Computed values

crystal; symmetry; system; experiment; functional; remark; result
K4SbSe8Y3; R-3m; -; -; r2SCAN+rVV10; without LO-TO splitting; highest phonon wavenumber at q = 0 (without LO–TO splitting) 211 cm⁻¹
SrIr2; Fd-3m; -; band gap 0 eV (a metal, no gap); r2SCAN; -; calculated E_g^SOC 0.00 eV
GeSe4SnSr2; P2/m; -; -; r2SCAN and r2SCAN+rVV10; has imaginary modes; "clamped-ion dielectric permittivity ε(∞) 8.71; RI 2.95; refractive index anisotropy (Δn) 0.317; normal-incidence reflectance below the band gap 0.244; electronic polarizability 38.2 Å³ per formula unit; maximum polar LO phonon wavenumber 200 cm⁻¹"
InGaAs2; I-42d; holes; -; r2SCAN with spin–orbit coupling; The undoped crystal's own electrons and holes change the coefficient by 10 μV/K or more up to 10¹⁸ per cm³ at 600 K and up to 10¹⁹ at 900 K, and the second set's often at heavier doping and lower temperature too. Those values, of which some even have their sign reversed, hang on the gap, and on giving electrons and holes the same relaxation time. r2SCAN usually makes a gap too narrow. HSE06 gives these bands a gap of 0.80 eV; "thermopower S with 1e+18 carriers/cm³ at 900 K -17 μV K⁻¹; thermopower S with 1e+19 carriers/cm³ at 900 K 400 μV K⁻¹; thermopower S with 1e+20 carriers/cm³ at 900 K 245 μV K⁻¹; thermopower S with 1e+21 carriers/cm³ at 900 K 107 μV K⁻¹"
Sr2Sb2O5; Pnma; at 300 K; -; r2SCAN; -; "median group velocity of heat-carrying phonons along the direction of lowest thermal conductivity 1.6 km/s; median lifetime of heat-carrying phonons along the direction of lowest thermal conductivity 16 ps"
CrMo2O6V; R3; -; -; r2SCAN+U; -; "phonon cutoff frequency 674 cm⁻¹; maximum longitudinal phonon frequency at the Gamma point 667 cm⁻¹; arithmetic mean of the phonon frequencies 378 cm⁻¹; θ_D (from mean phonon frequency) 725 K; widest gap in the phonon density of states 42 cm⁻¹; zero-point vibrational energy 70.3 meV per atom"
wurtzite-stannite Cu2HgGeS4; Pmn21; electrons; -; HSE06 with spin–orbit coupling; -; "peak relaxation-time-normalized power factor at 300 K 1.5 ×10¹⁰ W/(m K² s); peak relaxation-time-normalized power factor at 600 K 4.2 ×10¹⁰ W/(m K² s); peak relaxation-time-normalized power factor at 900 K 7.6 ×10¹⁰ W/(m K² s)"
LiNaNb2Se4; P-3m1; T = 300 K; -; r2SCAN; -; "lattice thermal conductivity κ_L of an individual 100 nm crystallite along the a axis 7.8 W m-1 K-1; grain-interior phonon thermal conductivity parallel to b at 100 nm grain size 7.8 W m-1 K-1; grain-interior phonon thermal conductivity parallel to c at 100 nm grain size 1.5 W m-1 K-1"